With r2SCAN, we obtain for indium aluminum phosphide (InAl2P3) (I-4m2) a hole effective mass (harmonic mean over directions) of 0.314 m_0. With PBEsol, we obtain for the Ni-Rh-Al compound NiRhAl2 (P4/mmm) a ρ of 7.122 g/cm³, a mean distance to the closest neighbouring atom of 2.537 Å, a cell parameter a of 4.175 Å, a cell length c of 2.884 Å and an average distance from the Ni site to its 12 nearest neighbors of 2.664 Å. Experiment gives ClCsO3 (R3m) a volume of 19.67 Å³/atom (298 K, diffraction). With MACE-MPA-0+D3(BJ) (machine-learned potential), we obtain for ClCsO3 (R3m) a cell volume per atom of 20.4 Å^3/atom. Calculations on CCdS3 (R-3c) with SevenNet-l3i5 (machine-learned potential) yield an elastic modulus C44 of 6.23 GPa, a polycrystalline Poisson's ratio ν (Hill average) of 0.417, a vL (polycrystal) of 4.091 km s⁻¹, a transverse sound velocity vt of the polycrystalline aggregate of 1.540 km s⁻¹ and a θD from elastic constants of 188.3 K.